Crystal  Space group  System  Functional  Volume [Å³/atom]  measured
thortveitite (Sc2Si2O7)  C2/m  +1% biaxial strain in the (001) plane  PET-OMat-S+D3(BJ) (machine-learned potential)  11.7  unstrained Sc2Si2O7 (C2/m): volume = 11.47 Å³/atom (diffraction)
gallium phosphide  P6̄m2  -  DFT (LDA)  16.8  GaP (F-43m): volume = 20.24 Å³/atom (diffraction)
scandium niobate  Cmmm  uniaxial [100] strain of +1.5%  DFT-PBE  12.2  -
MnFePtNi₉  P4mm  -  DFT-PBE  11.6  -